At the GGA-PBEsol level, rhombohedral LaAuO3 (R-3c, no. 167) (cell parameters taken from LaCuO3) shows a calculated band gap of 0.00 eV.
At the HSE level, rhombohedral GdPb3 (R-3m, no. 166) shows a calculated band gap of 0.00 eV.
At the HSE level, chalcopyrite CuInTe2 shows a calculated band gap of 1.04 eV. When it is measured, the band gap is 0.95 eV.
According to r²SCAN, Ni2PtMn (P4/mmm) has a calculated band gap of 0.00 eV.
At the GGA-PBEsol level, triclinic PdSiS4 (P-1, no. 2) shows a calculated band gap of 0.44 eV.
According to HSE12s+SOC, tetragonal Li2GaBS4 (I-4, no. 82) (cell parameters taken from Li2ScBS4) has a calculated band gap of 4.47 eV.
At the revPBE0+SOC level, monoclinic In3GaTeSeS2 (Cm, no. 8) shows a calculated band gap of 2.03 eV.
According to r²SCAN, tetragonal Cs2CdCl3I (I4mm, no. 107) has a calculated band gap of 3.20 eV.
According to LAK, tetragonal IrO2 (P42/mnm, no. 136) (+3% [001] uniaxial strain, lateral dimensions fixed) has a calculated band gap of 0.00 eV. As measured, unstrained IrO2 (rutile, P42/mnm) has a band gap of 0 eV (metallic, no gap).
At the MS1 level, cubic IrCoAl2 (Fm-3m, no. 225) (cell parameters taken from IrRhAl2) shows a calculated band gap of 0.00 eV.
According to DFT-LDA, TaPtSe3Te (Cm) (-2.4% biaxial strain in the (100) plane) has a calculated band gap of 0.00 eV.
At the HSE12s level, Zr3GeO8 (I-42m) (+2% biaxial strain in the (110) plane) shows a calculated band gap of 5.85 eV.